Simulation summary

Compound	Space group	Case	Functional	Remark	Result	expt.
Mo4SeTe7	Pm	-1.5% biaxial strain in the (001) plane	HSE06@PBE	-	calculated smallest direct gap 1.176 eV	-
Pb5S3Te2	I4/mmm, #139	-	LAK	-	volume 32.0 Å³/atom	-
TaVRe	Imma, #74	-	r²SCAN	doubtful: it includes the strain energy of another functional's geometry	formation energy -0.33 eV/atom	-
AuBiH4	Cmmm	at 4 GPa	LDA	-	density of states within about 0.2 eV of the Fermi level 0.223 states/eV per atom	-
LiLaHfTiO6	F-43m	-	SevenNet-l3i5 (machine-learned potential)	-	formation energy -3.06 eV/atom	-
HfTiN2	P4/mmm	on the lattice of HfZrN2	MACE-MPA-0 (machine-learned potential)	-	elastic constant C44 108.5 GPa; Poisson's ratio (Hill average) 0.260; longitudinal speed of sound in a polycrystal 6.032 km/s; transverse speed of sound in a polycrystal 3.437 km/s; elastic Debye temperature 497.6 K	-
Hg3SeTe2	P-3m1, #164	-	PBEsol	-	density of states within about 0.2 eV of the Fermi level 0.514 states/eV per atom	-
Al3BSb4	Cm, #8	-	PBE	-	volume 27.1 Å³/atom	-
In3PAsSb	P3m1, #156	-	revPBE	-	volume 31.4 Å³/atom	-
Sn2SSe3	P-3m1, #164	-	optB88-vdW	-	volume 25.5 Å³/atom	-
IrHf2NbO8	Cmm2, #35	-1.2% [100] uniaxial strain	LDA	-	longest distance from Hf to its first shell of neighbours 2.116 Å; mean transverse strain 0.199 %	-
Fe2SiP	Pmc21	spins ferromagnetic	PBEsol	doubtful: it includes the strain energy of another functional's geometry	formation energy -0.60 eV/atom	-
B20 RuGe	P213	-	GW (G₀W₀@PBE)	doubtful: the step to a band edge, which was taken from another method's bands, may not hold here	calculated band gap 0.25 eV	band gap 0.15 eV (B20 cubic, ceramic, electrical resistivity)
Sc4In3N7	R3m, #160	-	PET-OMAD-S (machine-learned potential)	-	elastic constant C44 97.90 GPa; Poisson's ratio (Hill average) 0.246; longitudinal speed of sound in a polycrystal 7.379 km/s; transverse speed of sound in a polycrystal 4.283 km/s; elastic Debye temperature 622.6 K	-
GeBiSbS4	-	2D sheet	PBEsol	-	lowest optical phonon at the zone centre (negative if imaginary) 44.83 cm⁻¹	-
TiMoN2	P3m1, #156	(0001) in-plane biaxial strain of -1.2%	PBE	-	strain normal to the (0001) plane 0.692 %	-